Simulation summary

We ran HSEsol on TiSSe (P3m1) (on the lattice of HfSSe) and found that its calculated band gap is 0.94 eV.
When W₂MoO₉ (Cmmm) is calculated with PET-OMat-S (machine-learned potential), the shear modulus (Hill average) is 107.4 GPa and the Young's modulus (Hill average) is 264.3 GPa.
When Ga3AlPBi3 (Cm) is calculated with DFT-LDA, the calculated band gap is 0.00 eV.
We ran GGA-PBEsol on orthorhombic BaF₂ (Pnma) and found that its static dielectric constant is 12.2. In the lab, BaF2 (cubic, Fm-3m) shows a static permittivity of 7.33 (at 2 MHz).
We ran RPBE on Ti₂Ru₄IrAl₃ (P4mm) ((001) in-plane biaxial strain of -1.6%) and found that its density of states within about 0.2 eV of the Fermi level is 0.448 states/eV per atom.
When Ru₂CoPd (P4/mmm) (lattice fixed to that of Fe₂CoPd) is calculated with GGA-PBE (remark: doubtful), the magnetic moment is 0.40 μB/atom.
When RuRh (R3̄m) ((112̄0) in-plane biaxial strain of -1.5%) is calculated with r²SCAN, the mean Fermi velocity is 6.394 10⁵ m/s and the mean in-plane stress, positive in tension is -10.60 GPa.
When β-Co (alternating spin-up and spin-down (001) planes) is calculated with GGA-PBEsol, the volume is 9.8 Å³/atom. Experiment gives Co (Fm-3m) a volume of 11.13 Å³/atom (diffraction).
When RuIrCo₂ (P4/mmm) is calculated with GGA-PBEsol, the lowest optical phonon at the zone centre (negative if imaginary) is 149.6 cm⁻¹.
We ran PET-OMAD-S+D3(BJ) (machine-learned potential) on InAlN2 (P-4m2) and found that its energy relative to the Pmn21 structure is 0.82 meV/atom.
We ran GGA-PBEsol on Mg₅Co₉As₇ (P6̄) and found that its volume is 13.6 Å³/atom.
We ran r²SCAN on cubic perovskite SrTiO₃ and found that its electron effective mass is 0.60 m_e. As measured, it has an electron mass of 1.8 mₑ (roughly, a density-of-states mass, at light doping, below 9 K, from the electronic specific heat, on Nb-doped single crystals).